DFT results

Compound & Space group & System & Theory & Result & lab value \\
\hline
Ga2Cd2AgLiS6 & Pc & (210) facet & DFT-r2SCAN & γ_surf 0.54 J m-2 & - \\
aluminium vanadate (AlVO4) & P-1 & - & r2SCAN+U & bulk modulus K 122 GPa & - \\
Mg12TeS11 & Pmmm & - & DFT-r2SCAN & bulk modulus K 75 GPa & - \\
MgHfAs2 & P-3m1 & (01-12) surface & DFT-r2SCAN & electron work function 4.28 eV & - \\
SnCaBa & Pnma & (112) facet & DFT-r2SCAN & γ_surf 0.65 J m-2 & - \\
strontium orthostannate (Sr2SnO4) & Cmce & - & DFT-r2SCAN & mean atomic volume 14.9 Å³ per atom & - \\
Cu3PSe4 & P-43m & - & r2SCAN+rVV10 & mean atomic volume 20.2 Å³ per atom & Cu3PSe4 (Pmn21): volume 20.45 Å³/atom (diffraction) \\
W8Cr7BeSr16O48 & C2 & - & r2SCAN+U & magnetization M 0.17 Bohr magnetons per atom & - \\
ZrSeS & P-3m1 & - & DFT-r2SCAN & calculated bandgap energy 0.62 eV & band gap 1.46 eV (single crystal, n-type, approximate) \\
In4ZnAs4Te & I-4 & neutral V_{Zn}, zinc chemical potential at its upper limit & DFT-r2SCAN & defect formation enthalpy ΔH_f 2.77 eV & - \\
Sn2Fe6B & P-62m & (11-20) facet & DFT-r2SCAN & γ_surf 1.20 J m-2 & - \\
RuCoLa2 & Amm2 & - & DFT-r2SCAN & mean atomic volume 24.8 Å³ per atom & - \\